ZrNiAuAl [P-6m2], Pd substituting for Ni, 1 in 8 by PBEsol => density of electronic states g(E) within roughly 0.4 eV on either side of the Fermi level 0.473 states/eV per atom
hexagonal ZrPtSi [No. 186], neutral silicon vacancy (VSi), periodic cell with 36 atoms by HSE06 => density of electronic states g(E) within roughly 0.4 eV on either side of the Fermi level 0.200 states/eV per atom
tetragonal La2Rh4CuSn3 [No. 115], neutral tin vacancy (VSn) (4-fold site), periodic cell with 30 atoms by HSE06 => density of electronic states g(E) within roughly 0.4 eV on either side of the Fermi level 0.390 states/eV per atom
orthorhombic Ca2In8Sn [No. 65], hafnium dopant on a calcium site (HfCa), 1 of 6 replaced by LDA => density of electronic states g(E) within roughly 0.4 eV on either side of the Fermi level 0.502 states/eV per atom
monoclinic Co19PdB8P4 [No. 12] by PBEsol => density of electronic states g(E) within roughly 0.4 eV on either side of the Fermi level 0.931 states/eV per atom, spin polarisation in the vicinity of the Fermi level -19.91 %, largest local magnetic moment (spin contribution) 0.572 μ_B
Co2FeAl [Fm-3m] by r²SCAN+rVV10 => density of electronic states g(E) within roughly 0.4 eV on either side of the Fermi level 0.365 states/eV per atom, spin polarisation in the vicinity of the Fermi level 0.30 %, largest local magnetic moment (spin contribution) 2.942 μ_B; vs experimental value: CoFe0.5Al0.5 (Pm-3m): ordered moment = 2.68 μB (film, 10 nm, for Fe, 300 K, XMCD sum rules)
trigonal ZrPt2S2Te4 [No. 156], iodine dopant on a sulfur site (IS) (site 2 of 2), 1 of 8 replaced by rev-vdW-DF2 => density of electronic states g(E) within roughly 0.4 eV on either side of the Fermi level 0.452 states/eV per atom
rhombohedral Y8CSe3S4 [No. 166] by r²SCAN+D3(BJ)-ATM => density of electronic states g(E) within roughly 0.4 eV on either side of the Fermi level 0.331 states/eV per atom
NbPdSi [Pnma], Li substituting for Si, 25% Li by HSE06 => density of electronic states g(E) within roughly 0.4 eV on either side of the Fermi level 0.398 states/eV per atom
HfPt2Ni [P4/mmm], Fe substituting for Hf, 1 in 8 by SOGGA => density of electronic states g(E) within roughly 0.4 eV on either side of the Fermi level 0.432 states/eV per atom, spin polarisation in the vicinity of the Fermi level -29.17 %, net spin magnetic moment per cell 4.824 μ_B, largest local magnetic moment (spin contribution) 3.372 μ_B
tetragonal Sc3NiAu2 [No. 123], copper dopant on a gold site (CuAu), 1 of 8 replaced by PBEsol => density of electronic states g(E) within roughly 0.4 eV on either side of the Fermi level 0.784 states/eV per atom
D022 TaAl3 [I4/mmm], Sb substituting for Ta, 1 in 9 by LDA => density of electronic states g(E) within roughly 0.4 eV on either side of the Fermi level 0.335 states/eV per atom
Sn4SbP2 [R-3m] by r²SCAN+rVV10 => density of electronic states g(E) within roughly 0.4 eV on either side of the Fermi level 0.335 states/eV per atom
tetragonal Sr2Rh4AgSn3 [No. 115], neutral tin on the rhodium site (SnRh) (site 1 of 3), periodic cell with 30 atoms by HSE06 => density of electronic states g(E) within roughly 0.4 eV on either side of the Fermi level 0.403 states/eV per atom
rhombohedral VZn3Ga3 [No. 166] by HISS => density of electronic states g(E) within roughly 0.4 eV on either side of the Fermi level 0.218 states/eV per atom
trigonal Cu6Ru6Nb3Ir [No. 156] by LDA => density of electronic states g(E) within roughly 0.4 eV on either side of the Fermi level 0.683 states/eV per atom
cubic TlPdF3 [No. 221], neutral fluorine self-interstitial (F_i), periodic cell with 40 atoms by HSE06 => density of electronic states g(E) within roughly 0.4 eV on either side of the Fermi level 0.202 states/eV per atom
hexagonal Mg2RuIn [No. 194], tin dopant on an indium site (SnIn), 1 of 8 replaced by LDA => density of electronic states g(E) within roughly 0.4 eV on either side of the Fermi level 0.554 states/eV per atom
orthorhombic AgAl [No. 59], neutral aluminum vacancy (VAl), periodic cell with 32 atoms by WC => density of electronic states g(E) within roughly 0.4 eV on either side of the Fermi level 0.272 states/eV per atom
monoclinic Ba2CaLa3Ge3Sn3 [No. 5] by r²SCAN+D3(BJ) => density of electronic states g(E) within roughly 0.4 eV on either side of the Fermi level 0.664 states/eV per atom, enthalpy of mixing ΔH_mix from the Amm2 end members CaLaGeSn and BaLaGeSn 13.80 meV atom⁻¹
MoPt2-type WPt2, tin dopant on a tungsten site (SnW), 1 of 9 replaced by BEEF-vdW => density of electronic states g(E) within roughly 0.4 eV on either side of the Fermi level 0.541 states/eV per atom
cubic Hf6Zr2N [No. 225], neutral hafnium vacancy (VHf), periodic cell with 36 atoms by LDA => density of electronic states g(E) within roughly 0.4 eV on either side of the Fermi level 1.077 states/eV per atom
hexagonal Sc4CuC2Sb [No. 187], neutral scandium vacancy (VSc) (site 2 of 2), periodic cell with 32 atoms by r²SCAN+SOC => density of electronic states g(E) within roughly 0.4 eV on either side of the Fermi level 0.352 states/eV per atom
monoclinic Mo4ReS8Se2 [No. 8] by optB86b-vdW => density of electronic states g(E) within roughly 0.4 eV on either side of the Fermi level 0.475 states/eV per atom
monoclinic AgAu3Sb [No. 15] by PBEsol => density of electronic states g(E) within roughly 0.4 eV on either side of the Fermi level 0.337 states/eV per atom
monoclinic HfTa2SnSe8 [No. 10], neutral tantalum self-interstitial (Ta_i), periodic cell with 36 atoms by r²SCAN-L => density of electronic states g(E) within roughly 0.4 eV on either side of the Fermi level 0.298 states/eV per atom
trigonal Mg3Y3IrPt2 [No. 157], neutral magnesium vacancy (VMg), periodic cell with 27 atoms by PBEsol => density of electronic states g(E) within roughly 0.4 eV on either side of the Fermi level 0.624 states/eV per atom
tetragonal Y2Sn3Sb [No. 141], neutral neon at an interstitial site (Ne_i), periodic cell with 24 atoms by PBEsol => density of electronic states g(E) within roughly 0.4 eV on either side of the Fermi level 0.345 states/eV per atom
tetragonal Ca2Zn7In [No. 115], nickel dopant on a zinc site (NiZn) (site 3 of 5), 3.57% Ni doping by HSE06 => density of electronic states g(E) within roughly 0.4 eV on either side of the Fermi level 0.402 states/eV per atom
tetragonal ZnNi2Se4 [No. 141], aluminum dopant on a zinc site (AlZn), 1 of 4 replaced by r2SCAN => density of electronic states g(E) within roughly 0.4 eV on either side of the Fermi level 0.629 states/eV per atom
B2 NiMn, tungsten dopant on a manganese site (WMn), 12.5% W doping by LDA => density of electronic states g(E) within roughly 0.4 eV on either side of the Fermi level 1.290 states/eV per atom, spin polarisation in the vicinity of the Fermi level -19.72 %, net spin magnetic moment per cell 25.02 μ_B, largest local magnetic moment (spin contribution) 3.066 μ_B
tetragonal Zr4WGe3 [No. 140] by HSE06 => density of electronic states g(E) within roughly 0.4 eV on either side of the Fermi level 0.389 states/eV per atom